{"formula": "titanium niobium chromium nitride Ti2Nb2CrN5", "sg": "R-3m", "case": "R-3m ordering, 43% unlike pairs", "xc": "r²SCAN", "remark": "doubtful", "formation energy [eV/atom]": -1.39}
{"formula": "rubidium lead sulfide Rb2PbS2", "sg": "Ibam", "xc": "HSE06", "formation energy [eV/atom]": -0.86}
{"formula": "ordered Ga0.5In0.5Bi", "sg": "Ama2", "xc": "PET-OMAD-S (machine-learned potential)", "formation energy [eV/atom]": 0.06}
{"formula": "Ag4Au5Pd", "sg": "P2/m", "xc": "HSE06", "formation energy [eV/atom]": -0.09}
{"formula": "Lu2Pd3ZnSi4", "sg": "P-4m2", "xc": "MACE-MPA-0 (machine-learned potential)", "formation energy [eV/atom]": -0.73}
{"formula": "intermetallic CaLaCd", "sg": "I4mm", "xc": "WC", "remark": "doubtful: it includes the strain energy of another functional's geometry", "formation energy [eV/atom]": -0.20}
{"formula": "Ca2SiSe4", "sg": "Cmmm", "xc": "PBEsol", "formation energy [eV/atom]": -1.19}
{"formula": "titanium platinum sulfide TiPtS4", "sg": "P-3m1", "xc": "r2SCAN+D3(BJ)", "formation energy [eV/atom]": -1.03}
{"formula": "ordered Ba0.5Sr0.5Cl2", "sg": "P4/mmm", "xc": "LDA", "formation energy [eV/atom]": -3.05}
{"formula": "In4Se3S", "sg": "P3m1", "xc": "LDA", "remark": "doubtful: it includes the strain energy of another functional's geometry", "formation energy [eV/atom]": -0.50}
{"formula": "intermetallic Li7Cu", "sg": "Fmmm", "xc": "HSE06", "formation energy [eV/atom]": 0.01}
{"formula": "intermetallic Sc4CoNi3Ga8", "sg": "Cm", "xc": "r²SCAN", "formation energy [eV/atom]": -0.65}
{"formula": "titanium tin platinum telluride TiSnPtTe6", "sg": "Cm", "xc": "mBEEF", "remark": "doubtful: it includes the strain energy of another functional's geometry", "formation energy [eV/atom]": -0.40}
{"formula": "lanthanum manganese oxide LaMnO3", "sg": "R-3", "xc": "PBEsol", "remark": "not the ground state", "formation energy [eV/atom]": -2.70, "experimental value": "LaMnO3 (Pnma): formation enthalpy -1425 kJ/mol (298.15 K, experimental standard enthalpy)"}
{"formula": "intermetallic RbTlZn2Bi2", "sg": "P-3m1", "xc": "LDA", "remark": "doubtful: it includes the strain energy of another functional's geometry", "formation energy [eV/atom]": -0.07}
{"formula": "lead zinc telluride Pb3Zn2Te5", "sg": "Cm", "xc": "TM", "remark": "doubtful: it includes the strain energy of another functional's geometry", "formation energy [eV/atom]": -0.27}
{"formula": "C4H6Cl10Si4", "sg": "P-1", "xc": "PET-OMat-S+D3(BJ) (machine-learned potential)", "formation energy [eV/atom]": -0.91}
{"formula": "intermetallic Al2Ni", "sg": "I4/mcm", "xc": "rSCAN", "remark": "doubtful: it includes the strain energy of another functional's geometry", "formation energy [eV/atom]": -0.48}
{"formula": "intermetallic YScZnIn", "sg": "P-43m", "xc": "PET-MAD-S 1.6 (machine-learned potential)", "formation energy [eV/atom]": -0.50}
{"formula": "Sn2TiO4", "sg": "P42/mbc", "xc": "r²SCAN", "formation energy [eV/atom]": -2.21}
{"formula": "Ti5Cr", "sg": "Cmmm", "xc": "r²SCAN", "formation energy [eV/atom]": 0.08}
{"formula": "intermetallic MnCoAl2", "sg": "P4/mmm", "xc": "PET-OMat-S (machine-learned potential)", "formation energy [eV/atom]": -0.41}
{"formula": "potassium silver fluoride KAgF2", "sg": "Pmma", "xc": "r²SCAN", "formation energy [eV/atom]": -2.00}
{"formula": "lanthanum indium zinc telluride LaInZnTe3", "sg": "Cmcm", "xc": "BEEF-vdW", "remark": "doubtful: it includes the strain energy of another functional's geometry", "formation energy [eV/atom]": -0.86}